First-principles data

At the HSE06 level, monoclinic MgHgZn6SeSTe6 (Cm) shows a volume of 28 Å³ per atom.
At the EAM (force field) level, MoSi2-type Au$_{2}$Al shows a volume of 17 Å³ per atom.
According to PBEsol, MgAg3ZnGa (P21/m) has a volume of 17 Å³ per atom.
According to r2SCAN+D3(BJ)-ATM, SrCuZn2Ga (Imm2) has a volume of 19 Å³ per atom.
According to PBEsol, silver indium selenide (C2/m, No. 12) has a volume of 22 Å³ per atom. Experiment gives AgInSe2 (I-42d) a volume of 27.27 Å³/atom (diffraction).
According to r²SCAN, Li$_{2}$CeN$_{2}$ (P$\bar{3}$m1, No. 164) has a volume of 12 Å³ per atom.
According to r²SCAN, In$_{4}$N$_{2}$PSb (Cm, No. 8) has a volume of 22 Å³ per atom.
According to MACE-MPA-0 (machine-learned potential), neptunium monoselenide (Fm$\bar{3}$m, No. 225) has a volume of 24 Å³ per atom.
At the r²SCAN level, V$_{3}$Co$_{7}$ (C2/m, No. 12) shows a volume of 11 Å³ per atom.
At the PET-MAD-S 1.6 (machine-learned potential) level, Tl2TeCl2Br4 (C2/m) shows a volume of 32 Å³ per atom.
According to SevenNet-l3i5+D3(BJ) (machine-learned potential), NaCl-type cesium fluoride has a volume of 28 Å³ per atom. In the lab, it shows a volume of 27.11 Å³/atom (diffraction).
At the PBEsol level, NiPtAl (Pnma) shows a volume of 13 Å³ per atom.
According to PET-OMat-S (machine-learned potential), Hf$_{3}$Co$_{2}$Cu$_{3}$ (P$\bar{6}$2m, No. 189) has a volume of 15 Å³ per atom.
At the PBEsol level, nickel monosilicide (Pmmn, No. 59) shows a volume of 11 Å³ per atom. When NiSi (Pnma) is measured, the volume is 12.15 Å³/atom (diffraction).
At the PBEsol level, RuCo$_{2}$PtAl$_{4}$ (P4/mmm, No. 123) shows a volume of 13 Å³ per atom.
At the LDA level, Y$_{4}$SnSbSe$_{2}$ (P2/m, No. 10) shows a volume of 25 Å³ per atom.
According to PET-OMat-S+D3(BJ) (machine-learned potential), K$_{4}$NaLiP$_{2}$ (C2/m, No. 12) has a volume of 28 Å³ per atom.
At the r2SCAN+SOC level, TaTi$_{3}$Cu$_{3}$ (P6mm, No. 183) shows a volume of 15 Å³ per atom.
At the MACE-MPA-0 (machine-learned potential) level, RbKSb2S4 (C2) shows a volume of 33 Å³ per atom.
At the PBEsol level, TiMoSn (I4/mmm, No. 139) shows a volume of 19 Å³ per atom.
At the SevenNet-l3i5 (machine-learned potential) level, Cu$_{2}$ZnSiTe$_{4}$ (Fmm2, No. 42) shows a volume of 27 Å³ per atom.
According to MACE-MPA-0 (machine-learned potential), Co$_{3}$PtCu$_{5}$ (Fmm2, No. 42) has a volume of 12 Å³ per atom.
At the PBEsol level, Rb$_{2}$InGaAs$_{2}$O (P1, No. 1) shows a volume of 26 Å³ per atom.
At the HSE06 level, Cu$_{2}$Ga$_{4}$P$_{2}$Se$_{3}$S (C2, No. 5) shows a volume of 21 Å³ per atom.